DFT results

crystal, space group, case, theory, remark, result, measured
Ga4InAs5, I-4m2, -, DFT-r2SCAN, -, volume 23.8 Å³ per atom, -
TaRu3, P63/mmc, -, DFT-r2SCAN, -, volume 14.5 Å³ per atom, -
In4GaN5, I-4m2, on the lattice of ScIn4N5, DFT-r2SCAN, -, mean distance to the nearest neighbour 2.139 Å; mean distance from the Ga site to its 4 nearest neighbours 2.033 Å, -
Al2Ag2TeSe3, Pm, -, DFT-HSE06, doubtful: it includes the strain energy of another functional's geometry, energy of mixing from AgAlTe2 and AgAlSe2 in the Pmn21 structure 9.615 meV/atom, -
Al5Ba, P6/mmm, on the lattice of BaGa5, LDA (VWN), -, density of states within about 0.2 eV of the Fermi level 0.450 states/eV per atom, -
hexagonal Li3P, -, at 12 GPa, DFT (LDA), -, volume 11.3 Å³ per atom, "Li3P (P63/mmc) at ambient pressure: volume 14.63 Å³/atom (167 K, diffraction)"
LaCaNS, R3m, -, DFT-PBEsol, without LO-TO splitting, highest zone-center phonon frequency 392 cm⁻¹, -
Co2B, I4/mcm, -0.8% biaxial strain in the (001) plane, DFT-PBEsol, -, net magnetic moment 0.61 μB per atom, "unstrained Co2B (Al2Cu type, I4/mcm): saturation moment per atom 0.507 μB (bulk magnetic measurements)"
Ti3HfGe2, I4mm, -, DFT (LDA), -, formation energy -0.70 eV per atom, -
ZrNi2Si2, I4/mmm, +1.5% uniaxial strain along [001], LDA (VWN), -, density of states within about 0.2 eV of the Fermi level 0.617 states/eV per atom, -
BiN2F5, Immm, on the lattice of SbN2F5, HSE06+D3(BJ), -, calculated smallest direct gap 4.965 eV, -
AlCuTa2, I4/mmm, -, DFT-r2SCAN, -, density 12.02 g/cm³; mean distance to the nearest neighbour 2.789 Å; lattice constant a 3.944 Å; lattice constant c 8.039 Å; mean distance from the Ta site to its 12 nearest neighbours 2.807 Å, -
ZnHgCd2Se3S, Pmm2, -1.2% biaxial strain in the (001) plane, M06-SX, -, calculated band gap 1.26 eV, -
SnCa6S8, Fm-3m, -, DFT-PBEsol, -, lowest optical phonon at the zone centre (negative if imaginary) 94.93 cm⁻¹; birefringence (extraordinary less ordinary index) 0.000, -
Zn2Cd2SeS3, C2, -, WC, doubtful: it includes the strain energy of another functional's geometry, formation energy -0.69 eV per atom, -
Be2K2PAs, P-6m2, -, DFT-HSE06, -, calculated band gap 1.62 eV, -
In2AgCa3, P4/mmm, -, DFT-r2SCAN, -, volume 27.2 Å³ per atom, -
AcAgPH, P4/nmm, -, DFT-PBEsol, -, volume 18.1 Å³ per atom, -
GaSbTa2O8, P2, -, DFT-HSE06, -, density 7.886 g/cm³; mean distance to the nearest neighbour 1.937 Å; lattice constant a 4.836 Å; lattice constant b 5.621 Å; lattice constant c 5.296 Å; β of the conventional cell 94.76 °, -
CuMoTi2, Fm-3m, -, DFT-PBEsol, -, formation energy -0.12 eV per atom, -
Ni2LuLa2, Cmmm, -, DFT-r2SCAN, -, "density of states within about 0.2 eV of the Fermi level 0.740 states/eV per atom; Drude plasma energy (mean over directions) 3.129 eV; resistivity times mean free path, ρλ (mean over directions) 18.70 10⁻¹⁶ Ω m²", -
HfVS2Te2, P-6m2, on the lattice of HfMoS2Te2, rVV10, without LO-TO splitting, highest zone-center phonon frequency 358 cm⁻¹, -
In2ScLuN4, Cmmm, -, DFT-r2SCAN, without LO-TO splitting, highest zone-center phonon frequency 601 cm⁻¹, -
NiMg2O3, Immm, -1% uniaxial strain along [100], PBE0-1/3, -, "highest zone-centre vibration of the computed cell 598.7 cm⁻¹; largest spin moment on one atom 1.756 μB; energy relative to the unstrained cell 0.949 meV/atom; uniaxial stress, positive in tension -3.360 GPa", -
Au2BaSiTe3Se, P1, -1.6% uniaxial strain along [100], DFT-HSE06, -, lowest optical phonon at the zone centre (negative if imaginary) 23.38 cm⁻¹, -
WMo3O12, Cm, -, DFT-r2SCAN, -, volume 14.1 Å³ per atom, -
TaS2, P-3m1, on the lattice of TaSe2, vdW-DF-cx, -, calculated band gap 0.00 eV, -
VSe2, R3m, at 3 GPa, PBEsol+SOC, -, "density of states within about 0.2 eV of the Fermi level 0.551 states/eV per atom; largest spin moment on one atom 0.738 μB; largest orbital moment on one atom, in size 0.003 μB", -
Al2GaBSb4, R3m, -, DFT-r2SCAN, -, density 4.864 g/cm³; mean distance to the nearest neighbour 2.520 Å; lattice constant a 4.207 Å; lattice constant c 41.53 Å; mean distance from the Sb site to its first shell of neighbours 2.580 Å, -
AlGaPbSe4, P4/nbm, -, B3LYP, without LO-TO splitting, highest zone-center phonon frequency 390 cm⁻¹, -
TiCd2O4, C2/m, -, MVS, -, calculated smallest direct gap 2.641 eV, -
TlPbCsCl6, P312, -, DFT (LDA), doubtful: it relaxed to a cell whose proportions differ from the given one's by over 8%, lowest optical phonon at the zone centre (negative if imaginary) -28.17 cm⁻¹, -